First-principles data

Formula  Symmetry  Case  measured  Method  Remark  Result
rock salt PbPo  -  -  -  r2SCAN  -  energy separation between the CBM and the opposite-spin conduction band edge 0.00 eV; vertical energy gap from the conduction band edge to the next band up 0.81 eV; smallest separation ΔE_min to the next band for near-edge hole states 0.63 eV; mh* along the lightest direction 0.16 m₀; highest hole effective mass in any crystal direction 0.16 m₀; abs(Ev↑ − Ev↓) 0.00 eV
In2Te2S  R3m, #160  -  -  HSE06  -  calculated E_gap 1.34 eV
Ca12Fe8Zr7TiSi4O48  P-1, #2  gap: own, wavelength: 589, thickness: 500  -  r2SCAN+U with independent particles and r2SCAN+U's gap  -  spread in the absorption edge across light polarizations 0.15 eV; α(589 nm) 0.00 per μm; theoretical maximum solar cell efficiency for a film 500 nm thick 2.6 %; ε∞ (IPA) 4.07; νd 16.6
MgAl2S4  Imma, #74  -  -  r2SCAN  -  hydrogenic donor ionization energy ED 49.0 meV; aB* of a hydrogen-like donor 13.6 Å; ε_static (point-charge screening) 10.7
filled skutterudite TbRu4P12  -  -  -  r2SCAN  -  ΔEf -0.73 eV per atom
K6HgCl8  Fm-3m, #225  -  -  r2SCAN+rVV10  -  B0 19 GPa
kappa-Hf9Mo4B  -  -  volume = 19.27 Å³/atom (diffraction)  r2SCAN  -  cell volume per atom 19.1 Å^3/atom
Zn4MnS5  P3m1, #156  -  -  HSE06  -  calculated E_gap 3.12 eV
Rh6AuIn5  Cmmm, #65  -  -  r2SCAN  -  shear modulus μ 69 GPa; elastic modulus 182 GPa
Cu2BeGeS4  I-42m, #121  -  -  DD-r2SCANH with spin-orbit coupling  -  calculated E_gap 1.52 eV
Ca3Ag3Ga8 (001)  Immm, #71  -  -  r2SCAN  -  surface energy 0.96 J/m^2
Zr27Ti9BN36  Cm  no spin  -  r2SCAN  -  ΔEf -1.84 eV per atom
PdAsS  Pbcn, #60  -  PdAsS (P213): volume = 17.56 Å³/atom (diffraction)  HSE06+D3  -  cell volume per atom 18.8 Å^3/atom
Pd4B (001)  C2/c, #15  -  -  RPBE  on (001), next to Pd, at a higher saddle than the lowest, with the bond at 1.91 Å  RPBE transition-state energy for O2 dissociation 0.30 eV
Pd7In (114)  I4/mmm, #139  -  -  r2SCAN  -  adsorption energy of the undissociated H2S molecule with the r²SCAN meta-GGA -0.86 eV
Tb3Cu4Sn2Ge2 (121)  Immm, #71  -  -  RPBE  -  adsorption energy of atomic carbon at the GGA-RPBE level 2.60 eV
alpha-Mg3N2  -  Bi_{Mg}  -  the study of a defect in HSE06 (with r2SCAN's lattice and size correction)  -  HSE06 depth of the defect's deepest level from the nearer band edge 1.00 eV
BeB2C2  Pmmn, #59  -  -  HSE06  -  cell volume per atom 7.7 Å^3/atom
YSbSe3  Pnma, #62  -  -  r2SCAN+rVV10  -  B0 41 GPa
ScHf5N5 (010)  C2/m, #12  -  -  r2SCAN  -  adsorption energy E_ads of H at the r2SCAN level -0.69 eV; adsorption energy E_ads of N at the r2SCAN level -4.00 eV; r²SCAN adsorption energy difference ΔE_H* − ΔE_N* 3.316 eV
RhTaO4  I4_1md, #109  -  -  r2SCAN  -  clamped-ion permittivity ε∞ computed with the r2SCAN functional 7.58
ZrPdAl2  Cmcm, #63  -  -  r2SCAN  -  cell volume per atom 17.0 Å^3/atom
BN  P-6m2  -  -  r2SCAN+rVV10  -  net magnetization 0.00 μB per atom
PbGeS2  P2_1/m, #11  -  -  r2SCAN+rVV10  -  shear modulus μ 20 GPa; elastic modulus 49 GPa